buetschliite (K2Ca(CO3)2): theory against experiment

Lattice constant c: experiment: 18.12 Å (bütschliite); 18.16 Å (diffraction) | calculated: DFT-PBE 18.57 Å; vdW-DF-cx 17.86 Å; rev-vdW-DF2 17.89 Å; HSEsol 18.04 Å; BEEF-vdW 18.66 Å; vdW-DF3-opt2 17.77 Å; AM05 18.34 Å; revPBE+D3 18.14 Å; r²SCANh 18.02 Å; DFT-PBEsol 18 Å; DFT (LDA) 17.41 Å; hybrid DFT (HSE06) 18.46 Å; DFT (r2SCAN) 17.97 Å; PBE0 18.44 Å
Highest zone-center phonon (calculated without LO-TO splitting): experiment: 1401 cm⁻¹ (Raman spectroscopy) | calculated: DFT-PBEsol 1419 cm⁻¹; DFT-PBE 1385 cm⁻¹; DFT (r2SCAN) 1432 cm⁻¹; hybrid DFT (HSE06) 1471 cm⁻¹
Density: experiment: 2.61 g/cm³ (buetschliite) | calculated: HSE06+D3 2.68 g/cm³; DFT (r2SCAN) 2.63 g/cm³; hybrid DFT (HSE06) 2.56 g/cm³; rev-vdW-DF2 2.63 g/cm³; DFT-PBEsol 2.635 g/cm³; DFT-PBE 2.49 g/cm³; r²SCANh 2.64 g/cm³; r²SCAN+rVV10 2.69 g/cm³